Computed values

Calculations on ordered Si₀.₅Sn₀.₅ (space group P6₃mc) (-1% uniaxial deformation along [11̄00]) with B3PW91 yield a calculated smallest valence-to-conduction band gap at the same k-point of 1.221 eV.

With DFT (PBEsol), we obtain for ordered Sn₀.₅Si₀.₅C (space group P3m1) a calculated smallest valence-to-conduction band gap at the same k-point of 1.974 eV.

With hybrid DFT (HSE06), we obtain for Bi3SbTe6 (space group Pm) (+1.2% uniaxial strain along [100]) a calculated smallest valence-to-conduction band gap at the same k-point of 0.660 eV.

Calculations on ordered In₀.₅Ga₀.₅N (space group P4̄m2) with HSE06@PBE yield a calculated smallest valence-to-conduction band gap at the same k-point of 1.347 eV. Measurements on In0.5Ga0.5N (alloy, wurtzite, P63mc) find a band gap of 1.75 eV (film, 295 K, optical absorption).

Calculations on ordered CaHf₀.₅Zr₀.₅O₃ (space group Fm3̄m) with LAK yield a calculated smallest valence-to-conduction band gap at the same k-point of 4.270 eV.

With HSE06@PBE, we obtain for ordered CdS₀.₂₅Se₀.₇₅ (space group Cm) a calculated smallest valence-to-conduction band gap at the same k-point of 1.536 eV.

Calculations on yttrium orthoaluminate (space group R3̄c) (under biaxial strain of +1% in the (0001) plane) with PBE0@PBE yield a calculated smallest valence-to-conduction band gap at the same k-point of 7.697 eV.

With PBE+D3(BJ), we obtain for ordered BiSbS₁.₅Se₁.₅ (space group R3m) (+0.5% uniaxial deformation along [11̄00]) a calculated smallest valence-to-conduction band gap at the same k-point of 0.308 eV.